Simulation summary

r2SCAN meta-GGA gives VZr2Sc in Pmm2 a net moment of 0.42 μB/atom.
HSEsol predicts that TiSi2O6 in C222 has a calculated smallest direct gap of 6.102 eV.
vdW-DF-C09 predicts that TiSnS4 in I-4m2 (at 1.5 GPa) (remark: doubtful: it relaxed to a cell whose proportions differ from the given one's by over 8%) has a volume of 22.6 Å³/atom.
DFT (PBEsol) predicts that ZnMg2O3 in Immm ((010)-plane biaxial strain: -0.8%) has a calculated smallest direct gap of 3.580 eV.
DFT (PBEsol) gives SnMgO3 in R-3 (38% unlike-species pairs, R-3 ordering) an energy relative to the R-3 order with 25% unlike pairs of 56.05 meV/atom.
PBE+D2 gives ordered InTe0.375Se0.375S0.25 in P3m1 (remark: doubtful: it includes the strain energy of another functional's geometry) an energy of formation of -0.21 eV/atom.
HSE06@PBE predicts that ordered Ba0.5Ca0.5F2 in R-3m has a calculated band gap of 8.63 eV.
r2SCAN+D3(BJ)-ATM gives zincite (ZnO) (uniaxial strain ε = -1% along [1-100]) a volume of 11.7 Å³/atom. Measurements on unstrained ZnO (P63mc) find a volume of 11.90 Å³/atom (293 K, diffraction).
MACE-MPA-0 (machine-learned potential) gives SnTiCs4I12 in R-3m a volume of 47.5 Å³/atom.
DFT (PBEsol) gives ordered Cd0.5Zn0.5Te in Cm a calculated band gap of 0.85 eV.
PW91 predicts that Ba2ZrSnO6 in P4/mmm (-0.5% biaxial strain in the (001) plane) has a calculated band gap of 2.21 eV. As measured, unstrained BaZr0.5Sn0.5O3 (alloy, Pm-3m) has a band gap of 4.2 eV (UV-vis diffuse reflectance at room temperature).
CHGNet 0.3.0 (machine-learned potential) predicts that ZnCo in P-6m2 has a volume of 12.4 Å³/atom.